DFT results

| Formula | Space group | experimental value | Method | Result |
|---|---|---|---|---|
| lithium indium gallium iodide (LiIn$_2$GaI$_4$) | No. 10 | - | r²SCAN+rVV10 shifted to the HSE06 gap | refractive index at long wavelengths 2.62; electronic permittivity 6.89; refractive index at 589 nm 3.00; birefringence at long wavelengths 0.093; birefringence at 589 nm 0.190; onset of direct absorption at 1 per μm 1.69 eV |
| lithium fluoride | - | refractive index 1.38 (at 540 nm), electronic permittivity 1.92 | r²SCAN shifted to the HSE06 gap | refractive index at long wavelengths 1.39; electronic permittivity 1.92; refractive index at 589 nm 1.39; Abbe number 140; onset of direct absorption at 1 per μm 11.67 eV; computed onset above band gap 0.00 eV |
| lead actinium uranium sulfide (Pb$_2$AcUS$_6$) | No. 146 | - | r²SCAN+rVV10 shifted to the HSE06 gap | refractive index at long wavelengths 2.66; electronic permittivity 7.07; refractive index at 589 nm 2.98; birefringence at long wavelengths 0.089; birefringence at 589 nm 0.150; onset of direct absorption at 1 per μm 2.21 eV |
| CmI2Cl | C2/m | - | r²SCAN+rVV10 shifted to the HSE06 gap | refractive index at long wavelengths 1.93; electronic permittivity 3.72; refractive index at 589 nm 1.98; birefringence at long wavelengths 0.094; birefringence at 589 nm 0.110; Abbe number 23 |